When HfPdTe₂S₂ [P2/m] is calculated with PET-OMat-S (machine-learned potential), the formation energy is -0.60 eV per atom.

We ran PBE on a sheet of CrSiTe3 and found that its valence band maximum below the vacuum level is 4.99 eV.

In the lab, CdS (F-43m) shows a volume of 24.81 Å³/atom (diffraction). When CdS [P3m1] is calculated with Stillinger-Weber (force field), the mean atomic volume is 24.8 A^3/atom.

We ran PBE on Zn₃S₂Se [P3m1] (under biaxial strain of +1.5% in the (0001) plane) and found that its hole effective mass (harmonic mean over directions) is 0.371 m0, its strain energy is 3.752 meV/atom and its average of the two in-plane principal stresses (tension taken as positive) is 1.905 GPa.

In the lab, MoTe2 (P63/mmc) shows a smallest direct gap of 1.03 eV (room-temperature photoluminescence). We ran LDA (VWN) on 2H-MoTe2 [P63/mmc] and found that its calculated lowest direct bandgap is 1.020 eV.

We ran SCAN on EuGeN₂ [P3m1] and found that its average electron speed at the Fermi level is 0.945 10⁵ m/s and its largest single-site spin moment (m_max) is 6.459 Bohr magnetons.

When Pb₂MgS₂Se [P3̄m1] (under biaxial strain of +3% in the (0001) plane) is calculated with PBE0, the calculated lowest direct bandgap is 1.782 eV.

We ran PET-OMat-S (machine-learned potential) on FeB-type TiSi (under biaxial strain of +1% in the (001) plane) and found that its mean atomic volume is 15.2 A^3/atom.

When a sheet of CdSnS3 (+0.75% biaxial strain in its plane) is calculated with PET-OMAD-S (machine-learned potential), the strain energy is 0.736 meV/atom and the mean in-plane stress (σxx + σyy)/2 (negative in compression) is 0.615 N/m.

When stannite Ag₂ZnSiS₄ is calculated with PBE, the hole effective mass (harmonic mean over directions) is 1.077 m0.

When LaBiFe₂O₆ [R3] (under biaxial strain of -0.8% in the (0001) plane) is calculated with r2SCAN, the mean atomic volume is 12.3 A^3/atom.

We ran PBEsol on cubic PbTiO₃ and found that its min. optical phonon freq. at Γ (imag. as negative) is -149.6 1/cm.